First-principles data

L12 PtNi3 [Pm-3m], (110) in-plane biaxial strain of -1% | MEAM (force field) (remark: without LO-TO splitting) | highest-frequency Γ mode without LO–TO splitting: 286 cm-1
SrCaSc4O8 [F-43m] | DFT-r2SCAN (remark: without LO-TO splitting) | highest-frequency Γ mode without LO–TO splitting: 648 cm-1
MgScCu2Ga2 [P-3m1] | PET-OMAD-S (machine-learned potential) (remark: without LO-TO splitting) | highest-frequency Γ mode without LO–TO splitting: 295 cm-1
Ga2AlPAs2 [Imm2] | DFT-r2SCAN (remark: without LO-TO splitting) | highest-frequency Γ mode without LO–TO splitting: 419 cm-1
ZrMoTe4 [Pmmn] | r²SCAN+rVV10 (remark: without LO-TO splitting) | highest-frequency Γ mode without LO–TO splitting: 243 cm-1
VCo2Zn [P4/mmm], [110], [001] shear strain component = +3% | PET-OMat-S (machine-learned potential) (remark: without LO-TO splitting) | highest-frequency Γ mode without LO–TO splitting: 273 cm-1
Cu3GaS4 [I-42m] | MACE-MPA-0 (machine-learned potential) (remark: without LO-TO splitting) | highest-frequency Γ mode without LO–TO splitting: 310 cm-1
MnP-type palladium monosilicide [Pnma] | DFT-PBEsol (remark: without LO-TO splitting) | highest-frequency Γ mode without LO–TO splitting: 383 cm-1
Sc4AlGa3 [Cm], at 5 GPa | DFT-PBEsol (remark: without LO-TO splitting) | highest-frequency Γ mode without LO–TO splitting: 361 cm-1
ordered InP0.25Sb0.75 [P-4m2] | PET-OMat-S+D3(BJ) (machine-learned potential) (remark: without LO-TO splitting) | highest-frequency Γ mode without LO–TO splitting: 268 cm-1
rubidium hexafluorobromate (RbBrF6) [R-3m], (10-10) in-plane biaxial strain of +3% | DFT-PBEsol (remark: without LO-TO splitting) | highest-frequency Γ mode without LO–TO splitting: 554 cm-1; vs lab value: unstrained RbBrF6 (R-3): highest zone-centre phonon = 564 cm⁻¹ (powder, Raman spectroscopy at room temperature)
InGa2AlSb4 [C2/m] | MACE-MPA-0 (machine-learned potential) (remark: without LO-TO splitting) | highest-frequency Γ mode without LO–TO splitting: 207 cm-1
Ti2TaGeSi5 [C2] | DFT-PBEsol (remark: without LO-TO splitting) | highest-frequency Γ mode without LO–TO splitting: 405 cm-1
ordered Sn0.1Ge0.1Si0.8 [R3m] | DFT-PBEsol (remark: without LO-TO splitting) | highest-frequency Γ mode without LO–TO splitting: 488 cm-1
Ga2NP [P3m1], on the lattice of Ga2NAs | SOGGA11 (remark: without LO-TO splitting) | highest-frequency Γ mode without LO–TO splitting: 577 cm-1
Ir2AgZn3 [Cmmm] | DFT-HSE06 (remark: without LO-TO splitting) | highest-frequency Γ mode without LO–TO splitting: 227 cm-1